DFT results

Task: estimate the r²SCAN+rVV10 result for BSe (R3m).
Answer: elastic constant C33 34.28 GPa, elastic constant C44 9.59 GPa and Poisson's ratio (Hill average) 0.199

Q: What does r2SCAN give for CoMoTiZr (P4mm)?
A: The calculated band gap is 0.0 eV.

Q: What does r2SCAN give for VCdF6 (Fm-3m) (ferromagnetic configuration) (remark: doubtful: it includes the strain energy of another functional's geometry)?
A: The formation energy is -2.8 eV per atom.

Task: estimate the PBEsol result for AuCs3Ge4 (Pmmn) (under biaxial strain of +1.2% in the (001) plane).
Answer: volume 36 Å³ per atom
In the lab, unstrained AuCs3Ge4 (Pmmn) shows a volume of 35.69 Å³/atom (diffraction).

Q: What does rev-vdW-DF2 give for Sn3Pb5 (P4/mmm)?
A: The bulk modulus is 39 GPa.

Task: estimate the HSE06 result for delta-TaN (Fm-3m) (at 5 GPa).
Answer: density of states within about 0.2 eV of the Fermi level 0.306 states/eV per atom and mean Fermi velocity 12.22 10⁵ m/s

Q: What does PET-OMat-S (machine-learned potential) give for NiSr2I (P21/m)?
A: The volume is 34 Å³ per atom.

Task: estimate the rev-vdW-DF2 result for Sn2NaAs2 (R-3m) (uniaxial [1-100] strain of -1.5%).
Answer: density of states within about 0.2 eV of the Fermi level 0.323 states/eV per atom